Calculated properties

YFeOSe2 (C2/m); AM05+U; calculated energy gap: 0.00 eV
cubic Mg2Si (Fm-3m), +2% biaxial strain in the (110) plane; r2SCAN0; calculated energy gap: 1.24 eV [experiment: unstrained Mg2Si (antifluorite, Fm-3m): band gap = 0.77 eV (0 K, indirect)]
tetragonal LiAlSe2 (I-42d); GW (G₀W₀@r2SCAN); calculated energy gap: 4.59 eV [experiment: LiAlSe2 (Pna21): band gap = 3.6 eV (powder, optical band gap)]
monoclinic Ba2SrCaS4 (P2/m); HSE06 hybrid DFT; calculated energy gap: 3.13 eV
orthorhombic RbNa2H3 (Immm); HSE06 hybrid DFT; calculated energy gap: 4.08 eV
trigonal Ca3Cd2Cu2As4 (P-3m1), on the lattice of Ca3Mg2Cu2As4; HSE06 hybrid DFT; calculated energy gap: 0.95 eV
orthorhombic BeZnSe2 (Pna2_1), at 1.5 GPa; HSE06 hybrid DFT; calculated energy gap: 3.78 eV
clinopyroxene MgGeO3 (C2/c); GW (G₀W₀@r2SCAN); calculated energy gap: 5.49 eV [experiment: MgGeO3 (Pbca): optical gap = 5.68 eV (polycrystal, 295 K, diffuse reflectance)]
trigonal BeCd2Se3 (P3m1); revM11; calculated energy gap: 6.30 eV
Hf3V2In (Cmmm); HISS; calculated energy gap: 0.00 eV
cubic ordered Sr0.25Ca0.75O (Pm-3m), +3% biaxial strain in the (001) plane, other dimensions held; RS-DDH; calculated energy gap: 5.94 eV
chalcopyrite CdGeP2 (I-42d), -3% biaxial strain in the (110) plane; HISS; calculated energy gap: 1.85 eV [experiment: unstrained CdGeP2 (chalcopyrite, I-42d): band gap = 1.8 eV (298 K)]
cubic PdAlSn (F-43m); HSE06 hybrid DFT; calculated energy gap: 0.00 eV
TeS2 (Fdd2); HISS; calculated energy gap: 2.04 eV
hexagonal ZrSiO4 (P6_3mc); DD-RSH-CAM; calculated energy gap: 9.31 eV [experiment: ZrSiO4 (phase not stated): band gap = 6.5 eV]
1T-TiS2 (P-3m1); HSE12s; calculated energy gap: 0.69 eV [experiment: optical gap = 0.7 eV (C6 (CdI2 type), 298 K, near-stoichiometric, slightly Ti-rich)]
orthorhombic Zr2V2C3Si (Imm2), on the lattice of Zr2Ta2C3Si; HSE06 hybrid DFT; calculated energy gap: 0.00 eV
trigonal Hf2CN4 (P-3m1), +2% uniaxial strain along [0001], other dimensions held; DFT-LDA; calculated energy gap: 2.41 eV
trigonal InGa5Sb6 (P31m); DFT-LDA; calculated energy gap: 0.00 eV
cubic Rb2NaCaF6 (Fm-3m), at 6 GPa; SCAN+rVV10 (remark: doubtful: a missing or small moment may come from starting with too little spin, or none); calculated energy gap: 0.00 eV
1T-TiSe2 (P-3m1); HSE06+D3(BJ); calculated energy gap: 0.00 eV [experiment: band gap = 0.07 eV (1T, normal state (1x1x1), 300 K, earlier equilibrium experiments)]
Mg2Pb2SnS5 (R3m), at 2 GPa; r2SCAN+SOC; calculated energy gap: 0.23 eV
wurtzite MgTe (P63mc); DFT (PBEsol); calculated energy gap: 2.39 eV [experiment: band gap = 3.49 eV (β, wurtzite, direct)]
orthorhombic AlBNP (Pmc2_1), -1.5% biaxial strain in the (100) plane; HSE06 hybrid DFT; calculated energy gap: 1.57 eV
monoclinic Rb2Ra2SO2 (C2/m); r2SCAN+D4; calculated energy gap: 1.41 eV
4H-ZnS (P6_3mc), +1.6% uniaxial strain along [0001], other dimensions held; HSE12; calculated energy gap: 3.70 eV [experiment: unstrained ZnS (4H, P63mc): band gap = 3.85 eV]
Ti5NbCN5 (P3m1); HSE06 hybrid DFT; calculated energy gap: 0.00 eV
tetragonal GaAl2P2As (I-4m2), +1.5% biaxial strain in the (001) plane; DFT (PBEsol); calculated energy gap: 1.26 eV
trigonal CsLiSnCl6 (P312); DFT (PBEsol); calculated energy gap: 3.02 eV
ScPdGe (P-62m); AM05; calculated energy gap: 0.00 eV [experiment: band gap = 0 eV (a metal, no gap)]
tetragonal Hf2ZrGeO8 (I-4); r2SCAN meta-GGA; calculated energy gap: 4.83 eV
trigonal HgAlSF (P3m1); HSE06+D3; calculated energy gap: 1.68 eV